Simulation summary

Formula	Space group	Method	Result	observed
Ca3CuRhO6	C2/c, No. 15	DFT-r2SCAN	atomic volume 12.1 Å^3/atom	volume 12.17 Å³/atom (diffraction)
CsCu2Sc3Te6	C2/m, No. 12	HSE06 with spin–orbit coupling	undoped conductivity σ divided by scattering time τ at 300 K 0.00021 ×10¹⁸ per Ω m s; undoped conductivity σ divided by scattering time τ at 600 K 0.058 ×10¹⁸ per Ω m s; undoped conductivity σ divided by scattering time τ at 900 K 0.47 ×10¹⁸ per Ω m s	-